{"compound": "4H-Ge", "space_group": "P6_3/mmc", "system": "+2.25% biaxial strain in the (0001) plane", "method": "GFN1-xTB (tight binding)", "remark": "without LO-TO splitting", "highest Γ-point phonon frequency [1/cm]": 220, "experiment": "Ge (Fd-3m): highest zone-centre phonon 300 cm⁻¹ (at room temperature, by Raman spectroscopy, on intrinsic Ge)"}
{"compound": "HfNb", "space_group": "Cm", "method": "PET-MAD-S 1.6 (machine-learned potential)", "remark": "without LO-TO splitting", "highest Γ-point phonon frequency [1/cm]": 190}
{"compound": "YHg", "space_group": "Pm-3m", "method": "DFT-LDA", "remark": "without LO-TO splitting", "highest Γ-point phonon frequency [1/cm]": 106}
{"compound": "GaAlSbBi", "space_group": "P3m1", "system": "-0.75% biaxial strain in the (0001) plane", "method": "PET-OMat-S (machine-learned potential)", "remark": "without LO-TO splitting", "highest Γ-point phonon frequency [1/cm]": 295}
{"compound": "w-AlN", "system": "-0.8% biaxial strain in the (10-10) plane", "method": "r2SCAN+D3(BJ)", "remark": "without LO-TO splitting", "highest Γ-point phonon frequency [1/cm]": 757, "experiment": "AlN (F-43m): highest zone-centre phonon 646 cm⁻¹ (film, infrared spectroscopic ellipsometry)"}
{"compound": "ordered Ge0.25Si0.75", "space_group": "P3m1", "system": "-1.6% uniaxial strain along [0001]", "method": "GFN1-xTB (tight binding)", "remark": "without LO-TO splitting", "highest Γ-point phonon frequency [1/cm]": 448, "experiment": "Ge0.25Si0.75 (diamond-type random alloy, Fd-3m): highest zone-centre phonon 502 cm⁻¹ (film, 300 K, Raman scattering)"}
{"compound": "CsO", "space_group": "Immm", "system": "at 1 GPa", "method": "DFT-LDA", "remark": "without LO-TO splitting", "highest Γ-point phonon frequency [1/cm]": 863, "experiment": "CsO (Immm) at ambient pressure: highest zone-centre phonon 742 cm⁻¹ (by Raman scattering)"}
{"compound": "Na3As", "space_group": "Fm-3m", "system": "-1.5% uniaxial strain along [110]", "method": "optB88-vdW", "remark": "without LO-TO splitting", "highest Γ-point phonon frequency [1/cm]": 190}